DFT results

BaTeS$_3$ (Pnma) by r²SCAN -> mean atomic volume 29 Å^3/atom
Rh$_6$Al$_{19}$ (C2/m) by r²SCAN -> mean atomic volume 16 Å^3/atom
Ba3SnO5 (I4/mcm) by r²SCAN -> mean atomic volume 18 Å^3/atom
pyrite cobalt disulphide by r²SCAN -> mean atomic volume 14 Å^3/atom; vs experiment: volume 14.16 Å³/atom (295 K, diffraction)
Ba$_6$NiCu (P$\bar{3}$1c) by r²SCAN -> mean atomic volume 50 Å^3/atom
Hf$_2$ZrN$_4$ (Pnma) by r²SCAN -> mean atomic volume 12 Å^3/atom
Nb2MoCr (Immm) by r²SCAN -> mean atomic volume 16 Å^3/atom
Ca$_3$CoScO$_6$ (R$\bar{3}$c) by r²SCAN -> mean atomic volume 12 Å^3/atom
Y$_7$Zr$_8$TaN$_{16}$ (P$\bar{1}$) by r²SCAN -> mean atomic volume 13 Å^3/atom
Ag$_2$TeSe (Cm) by r²SCAN+rVV10 -> mean atomic volume 26 Å^3/atom
gallium monotelluride (GaTe) (R$\bar{3}$m) by r²SCAN+D4 -> mean atomic volume 31 Å^3/atom; vs experiment: GaTe (C2/m): volume 29.94 Å³/atom (diffraction)
ZnGa$_2$GeN$_4$ (I$\bar{4}$2m) by r²SCAN+rVV10 -> mean atomic volume 11 Å^3/atom
Ba$_5$SrO$_6$ (C2/m) by r²SCAN -> mean atomic volume 21 Å^3/atom
niobium monoselenide (NbSe) (Fm$\bar{3}$m), NSP calculation by r²SCAN -> mean atomic volume 19 Å^3/atom
Ag$_8$Al$_7$RhO$_{16}$ (P$\bar{3}$m1) by r²SCANh -> mean atomic volume 11 Å^3/atom
HgBiAs (C2/m) by r²SCAN+rVV10 -> mean atomic volume 26 Å^3/atom